First-principles data

r²SCAN gives Be4Ge3O10 in Pmn2_1 an incompressibility of 227 GPa.
HSE06 predicts that LaO12Y7 in C2/c has a static k value of 14.
As measured, O2Sn (P42/mnm) has a thermal conductivity of 55 W/(m K) (rutile, in the basal plane) and a thermal conductivity of 98 W/(m K) (along c, 300 K). Boltzmann equation in PET-MAD, on a structure that the potential relaxed and DFT didn't gives O2Sn in P4_2/mnm (temperature: 300) a proportion of lattice thermal conductivity due to interband phonon tunnelling at 300 K (Boltzmann transport, machine-learned interatomic potential) of 0.37 %, a fraction of the scattering of heat-carrying phonons arising from four-phonon (4ph) processes at 300 K in a Boltzmann transport calculation with a machine learning interatomic potential (MLIP) of 4.1 %, a κ-weighted median phonon MFP (MLIP, BTE, 300 K) of 67.5 nm, a MLIP lattice thermal conductivity in the a direction at 300 K from the phonon BTE of 37.61 W m⁻¹ K⁻¹, a κ_ph,b (300 K, MLIP + BTE) of 37.61 W m⁻¹ K⁻¹ and a lattice thermal conductivity along the c axis at 300 K (BTE, MLIP) of 59.67 W m⁻¹ K⁻¹.
r²SCAN gives the (112) face of AsMnNi in Pnma an E_vac − E_F of 4.4 eV.
r2SCAN+rVV10 predicts that AlIrSe3 in Pnma has a crystallographic density D_x of 6.52 g/cm3, an energy relative to competing phases of 56 meV atom⁻¹ and a cohesive energy per atom of 4.53 eV per atom.
r2SCAN+rVV10 predicts that O6ScSr2V in Fm-3m has a net magnetic moment μ of 0.0 Bohr magnetons per atom.
HSE06 predicts that Ca2OBr2 in Ibam (carriers: electrons) has a minimum direct CB1–CB2 splitting near the CBM (HSE06, up to 5 eV) of 1.45 eV.
HSE06 gives ClNa6O5P in F-43m a computed smallest direct gap of 4.13 eV.